* Pb₄CdS₃Se₂ in I4mm, +1.5% isotropic strain within the (110) plane: HSE06 unit-cell parameter a 4.260 angstrom, c 30.18 angstrom, density 7.249 g cm⁻³, nearest-neighbor distance averaged over all atoms 2.796 angstrom, smallest first-neighbour distance of selenium 2.789 angstrom, maximum distance from Se to its first-shell neighbors 3.428 angstrom
* TiNbMo₆ in Amm2: r2SCAN unit-cell parameter a 4.471 angstrom, cell length b 6.336 angstrom, c 8.960 angstrom, density 9.376 g cm⁻³, nearest-neighbor distance averaged over all atoms 2.730 angstrom
* Al2BAs3 in P3m1, -0.5% uniaxial strain along [0001]: r2SCAN unit-cell parameter a 3.818 angstrom, c 9.433 angstrom, density 4.038 g cm⁻³, nearest-neighbor distance averaged over all atoms 2.267 angstrom, smallest first-neighbour distance of boron 2.073 angstrom, maximum distance from B to its first-shell neighbors 2.298 angstrom
* Hf₂SiO in P6₃/mmc: r2SCAN unit-cell parameter a 3.029 angstrom, c 14.60 angstrom, density 11.49 g cm⁻³, nearest-neighbor distance averaged over all atoms 2.423 angstrom, smallest first-neighbour distance of silicon 2.763 angstrom, maximum distance from Si to its first-shell neighbors 3.029 angstrom
* MgHf3N4 in Pm-3m: PBEsol unit-cell parameter a 4.466 angstrom, density 11.48 g cm⁻³, nearest-neighbor distance averaged over all atoms 2.233 angstrom
* Ag₃Tl₂BiO₆ in C2/m, +0.8% isotropic strain within the (100) plane: HSE06 unit-cell parameter a 6.047 angstrom, cell length b 10.60 angstrom, c 6.721 angstrom, density 8.444 g cm⁻³, nearest-neighbor distance averaged over all atoms 2.136 angstrom, smallest first-neighbour distance of thallium 2.278 angstrom
* Al₅NP₄ in Imm2: r2SCAN unit-cell parameter a 3.709 angstrom, cell length b 18.77 angstrom, c 5.192 angstrom, density 2.506 g cm⁻³, nearest-neighbor distance averaged over all atoms 2.186 angstrom
* Y₂ZnAl in Fm3̄m: r2SCAN unit-cell parameter a 7.183 angstrom, density 4.841 g cm⁻³, nearest-neighbor distance averaged over all atoms 3.111 angstrom, smallest separation between any zinc atom and another atom 3.111 angstrom
* Ge₃Se₄O₂ in P1, -2.4% isotropic strain within the (010) plane: r2SCAN unit-cell parameter a 5.804 angstrom, cell length b 6.116 angstrom, c 6.594 angstrom, density 4.621 g cm⁻³, nearest-neighbor distance averaged over all atoms 2.035 angstrom, smallest first-neighbour distance of germanium 1.766 angstrom
* Li3Tl in Fm-3m, +0.5% biaxial strain in the (111) plane: r2SCAN unit-cell parameter a 6.660 angstrom, density 5.065 g cm⁻³, nearest-neighbor distance averaged over all atoms 2.870 angstrom, smallest first-neighbour distance of lithium 2.869 angstrom, maximum distance from Li to its first-shell neighbors 2.888 angstrom, out-of-plane strain normal to (111) -0.163 % [measured: unstrained Li3Tl (Fe3Al type (D0_3), Fm-3m): a = 6.671 Å]
* Ba₃In₂O₆ in I4/mmm, -2% isotropic strain within the (110) plane: r2SCAN unit-cell parameter a 4.188 angstrom, c 21.22 angstrom, density 6.586 g cm⁻³, nearest-neighbor distance averaged over all atoms 2.232 angstrom, smallest first-neighbour distance of indium 2.065 angstrom, maximum distance from In to its first-shell neighbors 2.127 angstrom [measured: unstrained Ba3In2O6 (I4/mmm): a = 4.192, c = 21.689 Å (diffraction)]
* WCl6 in R-3, at 2 GPa: HSE06+D3 unit-cell parameter a 5.953 angstrom, c 16.34 angstrom, density 3.940 g cm⁻³, nearest-neighbor distance averaged over all atoms 2.272 angstrom, smallest first-neighbour distance of chlorine 2.272 angstrom, maximum distance from Cl to its first-shell neighbors 2.272 angstrom [measured: WCl6 (rhombohedral, R-3) at ambient pressure: density = 3.52 g/cm³ (298 K); WCl6 (α, R-3) at ambient pressure: a = 6.088, c = 16.68 Å]
* TiPtSi in F4̄3m: r2SCAN unit-cell parameter a 5.870 angstrom, density 8.900 g cm⁻³, nearest-neighbor distance averaged over all atoms 2.542 angstrom, mean Si–neighbor distance (4 nearest neighbors) 2.542 angstrom
* Ca₂MgAsSb in Cmc2₁: r2SCAN unit-cell parameter a 4.407 angstrom, cell length b 16.54 angstrom, c 7.670 angstrom, density 3.578 g cm⁻³, nearest-neighbor distance averaged over all atoms 2.818 angstrom
* Sc₂NiAg in P4/mmm: r2SCAN unit-cell parameter a 3.212 angstrom, c 6.877 angstrom, density 6.003 g cm⁻³, nearest-neighbor distance averaged over all atoms 2.795 angstrom
* CuInSe2 in Pm, at 0.5 GPa: rVV10 unit-cell parameter a 4.198 angstrom, cell length b 4.198 angstrom, c 5.429 angstrom, density 5.836 g cm⁻³, nearest-neighbor distance averaged over all atoms 2.663 angstrom, mean distance between the indium site and the 8 closest atoms 2.816 angstrom [measured: CuInSe2 (chalcopyrite, I-42d) at ambient pressure: density = 5.77 g/cm³]